First-principles data

crystal; symmetry; functional; average volume per atom [Å³/atom]; expt.
Li2Zn3Al; #166; vdW-DF2; 17.9; -
BaAl2Te4; Cccm; r2SCAN+D4; 35.5; BaAl2Te4 (P4/nbm): volume 34.77 Å³/atom (diffraction)
MgTe2 (magnesium ditelluride); #58; PET-OMAD-S (machine-learned potential); 29.5; MgTe2 (Pa-3): volume 28.89 Å³/atom (diffraction)
Pb3ZnSn2Te6; Amm2; DFT-PBEsol; 31.2; -